Computed values

Formula & Symmetry & Case & experimental value & Functional & Volume per atom [Å^3/atom] \\
\hline
monoclinic AgSbS$_{16}$F$_{6}$ & C2/c, no. 15 & - & volume = 21.92 Å³/atom (diffraction) & r2SCAN+D3(BJ)-ATM & 21.6 \\
Nb2MoVS8 & Pmm2 & - & - & r2SCAN+D3(BJ) & 18.7 \\
orthorhombic DyRuNi & Imma, no. 74 & -3.6% biaxial strain in the (100) plane & - & GGA-PBEsol & 15.3 \\
cubic CdYCu$_{4}$ & F-43m, no. 216 & - & - & MS-PBEl & 15.3 \\
monoclinic La$_{2}$ScAlO$_{6}$ & C2/m, no. 12 & - & - & HSE & 12.0 \\
tetragonal LaAu$_{2}$Li$_{2}$ & I4/mmm, no. 139 & -1.6% biaxial strain in the (001) plane & - & HSE & 21.1 \\
triclinic C$_{26}$H$_{18}$Se$_{2}$ & P-1, no. 2 & at 2 GPa & C26H18Se2 (P-1) at ambient pressure: volume = 11.06 Å³/atom (292 K, diffraction) & rVV10 & 9.4 \\
orthorhombic ordered Hg$_{0.2}$Mg$_{0.8}$S$_{0.6}$Se$_{0.4}$ & Imm2, no. 44 & - & - & PET-MAD-S 1.6 (machine-learned potential) & 24.8 \\
tetragonal BaCu$_{2}$GeS$_{4}$ & I-42m, no. 121 & - & BaCu2GeS4 (P31): volume = 21.65 Å³/atom (diffraction) & PBEsol+D3(BJ) & 19.9 \\
monoclinic Lu$_{2}$Bi$_{4}$O$_{9}$ & C2/m, no. 12 & - & - & GGA-PBEsol & 15.0 \\
tetragonal MnFe$_{2}$Pt$_{2}$Ni$_{5}$ & P4/mmm, no. 123 & - & - & MACE-MPA-0 (machine-learned potential) & 12.5 \\
hexagonal AgZn$_{5}$ & P-62m, no. 189 & - & - & HSE12s & 15.4 \\
tetragonal CaNb$_{2}$O$_{6}$ & P4/mmm, no. 123 & - & CaNb2O6 (Pbcn): volume = 12.41 Å³/atom (diffraction) & GGA-PBEsol & 13.3 \\
rhombohedral HfTa$_{2}$VC$_{3}$ & R3m, no. 160 & - & - & MACE-MPA-0 (machine-learned potential) & 12.1 \\
monoclinic FePt$_{5}$ & C2/m, no. 12 & -2% biaxial strain in the (100) plane & - & GGA-PBEsol & 14.3 \\
HgZnSe2 & Cm & +1.5% uniaxial strain along [11-20] & - & HSE & 26.4 \\
rhombohedral MgLa$_{2}$CoO$_{6}$ & R-3, no. 148 & +1.6% uniaxial strain along [0001] & - & GGA-PBEsol & 11.3 \\
Nb4GaO8 & F-43m & - & - & TM & 11.9 \\
tetragonal Y$_{3}$ZnGa$_{2}$ & I4/mmm, no. 139 & - & - & SevenNet-0 (machine-learned potential) & 23.1 \\
TlSbTe2 & R-3m & at 4.5 GPa & TlSbTe2 (R-3m) at ambient pressure: volume = 32.93 Å³/atom (diffraction) & PET-OMat-S (machine-learned potential) & 30.8 \\
YSeCl & Pmmn & - & - & HSE06+D3 & 29.2 \\
rhombohedral USn & R-3m, no. 166 & - & - & LDA & 22.1 \\
tetragonal ordered W$_{1.5}$Mo$_{1.5}$Pt & P-4m2, no. 115 & -2.4% biaxial strain in the (001) plane & - & r²SCAN & 15.3 \\
Ru2Al3 & I4/mmm & at 2.5 GPa & - & CHGNet 0.3.0 (machine-learned potential) & 13.7 \\